{"formula": "cubic ordered Ga₀.₂₅Al₀.₇₅As", "sg": "P-43m", "xc": "SevenNet-0 (machine-learned potential)", "atomic volume [Å3/atom]": 23.6}
{"formula": "Zn4TeSSe2", "sg": "Pm", "case": "Pm order with 62% unlike pairs", "xc": "Stillinger-Weber (force field)", "atomic volume [Å3/atom]": 23.6}
{"formula": "FePt", "sg": "R-3m", "measured": "FePt (P4/mmm): volume = 13.70 Å³/atom (diffraction)", "xc": "MEAM (force field)", "atomic volume [Å3/atom]": 13.5}
{"formula": "trigonal F₆IrNa₂", "sg": "P-31m", "case": "+1% biaxial strain parallel to (0001)", "xc": "DFT (PBEsol)", "atomic volume [Å3/atom]": 13.5}
{"formula": "monoclinic CaIn₂O₆Si", "sg": "Cc", "xc": "DFT (PBEsol)", "atomic volume [Å3/atom]": 13.0}
{"formula": "rhombohedral Ru₄Ta₃Zn", "sg": "R-3m", "xc": "hybrid DFT (HSE06)", "atomic volume [Å3/atom]": 15.0}
{"formula": "trigonal CN₃Nb₃Ti", "sg": "P3m1", "case": "-1.2% uniaxial strain parallel to [11-20]", "xc": "DFT (PBEsol)", "atomic volume [Å3/atom]": 10.5}
{"formula": "orthorhombic HfNV₂", "sg": "Cmmm", "xc": "DFT (r2SCAN)", "atomic volume [Å3/atom]": 13.1}
{"formula": "orthorhombic C₂Cl₄N₃P", "sg": "Cmcm", "xc": "rVV10", "atomic volume [Å3/atom]": 19.0}
{"formula": "Cs3SbO4", "sg": "Imm2", "xc": "SevenNet-l3i5+D3(BJ) (machine-learned potential)", "atomic volume [Å3/atom]": 26.4}
{"formula": "Ni2Au4Cu3Sn3", "sg": "P3m1", "xc": "PET-OMat-S (machine-learned potential)", "atomic volume [Å3/atom]": 17.4}
{"formula": "orthorhombic BBrH₅N", "sg": "Cmc2₁", "xc": "rev-vdW-DF2", "atomic volume [Å3/atom]": 10.7}
{"formula": "orthorhombic AsFNbO₇Ta", "sg": "Amm2", "xc": "SevenNet-l3i5 (machine-learned potential)", "atomic volume [Å3/atom]": 11.7}
{"formula": "orthorhombic CuNb₁₆Pt", "sg": "Cmmm", "xc": "PET-OMat-S (machine-learned potential)", "atomic volume [Å3/atom]": 17.9}
{"formula": "tetragonal ordered AgAl₀.₅Ga₀.₅Se₂", "sg": "I-4", "case": "+0.8% biaxial strain parallel to (001)", "xc": "PET-MAD-S 1.6 (machine-learned potential)", "atomic volume [Å3/atom]": 24.8}
{"formula": "Mn2Fe2PdNi3", "sg": "C2/m", "xc": "PET-OMat-S (machine-learned potential)", "atomic volume [Å3/atom]": 12.4}